DFT results

We ran SevenNet-0 (machine-learned potential) on Ca3O2Se (P-3m1) and found that its shear modulus (Hill average) is 37.75 GPa, its Young's modulus (Hill average) is 95.37 GPa, its elastic constant C11 is 113.4 GPa, its elastic constant C12 is 56.62 GPa, its elastic constant C13 is 35.60 GPa and its elastic constant C33 is 121.8 GPa.
When Cd5HgZn2Se8 (P3m1) is calculated with SevenNet-l3i5+D3(BJ) (machine-learned potential), the shear modulus (Hill average) is 12.69 GPa, the Young's modulus (Hill average) is 35.18 GPa, the elastic constant C11 is 67.13 GPa, the elastic constant C12 is 43.74 GPa, the elastic constant C13 is 38.99 GPa and the elastic constant C33 is 85.11 GPa.
We ran DFT-LDA on RbAu (Pm-3m) and found that its shear modulus (Hill average) is 9.71 GPa, its Young's modulus (Hill average) is 25.59 GPa, its elastic constant C11 is 29.15 GPa, its elastic constant C12 is 20.52 GPa, its elastic constant C44 is 16.57 GPa and its Poisson's ratio (Hill average) is 0.318.
We ran GGA-PBE on cubic Li3Bi (Fm-3m) and found that its shear modulus (Hill average) is 21.49 GPa, its Young's modulus (Hill average) is 51.53 GPa, its elastic constant C11 is 39.01 GPa, its elastic constant C12 is 23.25 GPa and its elastic constant C44 is 40.93 GPa.
When HfZr6RuN8 (P2/m) is calculated with PET-OMat-S (machine-learned potential), the shear modulus (Hill average) is 128.1 GPa, the Young's modulus (Hill average) is 326.2 GPa, the Poisson's ratio (Hill average) is 0.274, the longitudinal speed of sound in a polycrystal is 7.047 km/s, the transverse speed of sound in a polycrystal is 3.935 km/s and the elastic Debye temperature is 573.2 K.
When Ga5P3As2 (R3m) is calculated with PET-OMat-S (machine-learned potential), the shear modulus (Hill average) is 44.27 GPa, the Young's modulus (Hill average) is 109.1 GPa, the Poisson's ratio (Hill average) is 0.232, the Vickers hardness (empirical estimate) is 6.684 GPa, the longitudinal speed of sound in a polycrystal is 5.332 km/s and the transverse speed of sound in a polycrystal is 3.149 km/s.
When InGaAlAs3 (P3m1) is calculated with SevenNet-l3i5 (machine-learned potential), the shear modulus (Hill average) is 27.72 GPa, the Young's modulus (Hill average) is 71.61 GPa, the elastic constant C11 is 97.40 GPa, the elastic constant C12 is 37.71 GPa, the elastic constant C13 is 35.41 GPa and the elastic constant C33 is 103.3 GPa.
We ran optB88-vdW on AgBiCl4 (C2/m) and found that its shear modulus (Hill average) is 8.12 GPa, its Young's modulus (Hill average) is 22.08 GPa and its Poisson's ratio (Hill average) is 0.360.
We ran DFT-LDA on Ca2ZrSnO6 (P4/mmm) and found that its shear modulus (Hill average) is 89.84 GPa, its Young's modulus (Hill average) is 230.5 GPa, its elastic constant C11 is 293.1 GPa, its elastic constant C12 is 160.2 GPa and its elastic constant C13 is 82.27 GPa.
When Al3As2Sb (Imm2) is calculated with PET-OMAD-S (machine-learned potential), the shear modulus (Hill average) is 34.17 GPa, the Young's modulus (Hill average) is 86.30 GPa, the Poisson's ratio (Hill average) is 0.263, the Vickers hardness (empirical estimate) is 5.160 GPa, the longitudinal speed of sound in a polycrystal is 5.196 km/s and the transverse speed of sound in a polycrystal is 2.948 km/s.
When L12 Pt3Fe (Pm-3m) is calculated with MACE-MPA-0 (machine-learned potential) (remark: not the ground state), the shear modulus (Hill average) is 99.54 GPa, the Young's modulus (Hill average) is 263.3 GPa, the elastic constant C11 is 346.9 GPa, the elastic constant C12 is 198.1 GPa, the elastic constant C44 is 121.0 GPa and the Poisson's ratio (Hill average) is 0.323.
When B2 RuAl (Pm-3m) is calculated with PET-MAD-S 1.6 (machine-learned potential), the shear modulus (Hill average) is 107.9 GPa, the Young's modulus (Hill average) is 274.4 GPa, the elastic constant C11 is 316.9 GPa, the elastic constant C12 is 141.8 GPa, the elastic constant C44 is 124.0 GPa and the Poisson's ratio (Hill average) is 0.272. Experiment gives it a shear modulus of 106 GPa (polycrystal, experimental column of Table 8), a Young's modulus of 267 GPa and a Poisson's ratio of 0.28 (polycrystal, experimental column of Table 8).